Compound; Symmetry; Theory; Result; experiment
Ba2La2Se5; Cmce; an independent-particle absorption spectrum (r2SCAN, shifted to HSE06's gap); "calculated offset of the absorption edge above Eg 0.09 eV; optical anisotropy Δn (589 nm) 0.104; index of refraction at 589 nm 2.75"; -
AuPb3; Pm-3m; r²SCAN; enthalpy of formation 0.05 eV/atom; AuPb3 (I-42m): formation enthalpy = -6.399 kJ/mol (298 K, drop solution calorimetry in liquid lead)